DFT results

With DFT (r2SCAN), we obtain for orthorhombic Ti2TcB4 in Imm2 a volume of 9.3 Å³ per atom.
Calculations on orthorhombic KLiF2 in Pbca with r²SCAN+rVV10 yield a volume of 13.5 Å³ per atom.
With DFT (r2SCAN), we obtain for orthorhombic BaZnO2 in Cmcm a volume of 18.5 Å³ per atom. Measurements on BaZnO2 (P3121) find a volume of 16.84 Å³/atom (diffraction).
Calculations on tetragonal LaRuPtSi2 in I-4m2 with DFT (r2SCAN) yield a volume of 17.9 Å³ per atom.
Calculations on chalcopyrite MgSiN2 with r²SCAN+rVV10 yield a volume of 10.5 Å³ per atom.
With r²SCAN+rVV10, we obtain for cubic Cs2KCoF6 in Fm-3m a volume of 17.0 Å³ per atom.
With DFT (r2SCAN), we obtain for Ba2SnGeO6 in Fm-3m a volume of 13.0 Å³ per atom.
Calculations on tetragonal MoO3 in I4mm with r²SCAN+D4 yield a volume of 16.0 Å³ per atom. Measurements on MoO3 (Pnma) find a volume of 12.69 Å³/atom (diffraction).
With DFT (r2SCAN), we obtain for monoclinic K2ThO3 in C2/c a volume of 18.6 Å³ per atom.
Calculations on B2 TbZn with DFT (r2SCAN) yield a volume of 22.6 Å³ per atom. As measured, it has a volume of 22.67 Å³/atom (diffraction).
Calculations on RbMgI3 in R-3 with r²SCAN+rVV10 yield a volume of 41.6 Å³ per atom.
With DFT (LDA), we obtain for tetragonal BaLaSi4 in I-4m2 a volume of 22.2 Å³ per atom.
Calculations on NbPt2Sn2 in P3m1 with DFT (r2SCAN) yield a volume of 20.7 Å³ per atom.
With r²SCAN+rVV10, we obtain for α-CdP2 a volume of 23.1 Å³ per atom. In experiments on CdP2 (Pna21), the volume is 23.07 Å³/atom (diffraction).
With r²SCAN+rVV10, we obtain for tetragonal CsLi2BAs2 in I4/mmm a volume of 23.9 Å³ per atom.
With DFT (r2SCAN), we obtain for LiCa2NTe in P4/mmm a volume of 20.3 Å³ per atom.
With r²SCAN+rVV10, we obtain for TlI5 in P-1 a volume of 44.1 Å³ per atom.
Calculations on hexagonal Rh2BiSb in P-6m2 with DFT (r2SCAN) yield a volume of 20.1 Å³ per atom.
With DFT (r2SCAN), we obtain for Cs2AgAuCl6 in I4/mmm a volume of 29.7 Å³ per atom. As measured, it has a volume of 29.98 Å³/atom (diffraction).
Calculations on orthorhombic MnSe2 in Pnnm with r²SCAN+rVV10 yield a volume of 21.9 Å³ per atom. Experiment gives MnSe2 (Pa-3) a volume of 22.02 Å³/atom (diffraction).
With DFT (PBE), we obtain for triclinic CoRu2Ga3Ge2 in P-1 a volume of 14.9 Å³ per atom.
Calculations on orthorhombic KZnInCl4 in Pnma with r²SCAN+rVV10 yield a volume of 28.0 Å³ per atom.
Calculations on FeSi-type MnSi with DFT (r2SCAN) yield a volume of 11.8 Å³ per atom. In the lab, it shows a volume of 11.82 Å³/atom (diffraction).
Calculations on cubic Li2AgAs in F-43m with hybrid DFT (HSE06) yield a volume of 15.6 Å³ per atom.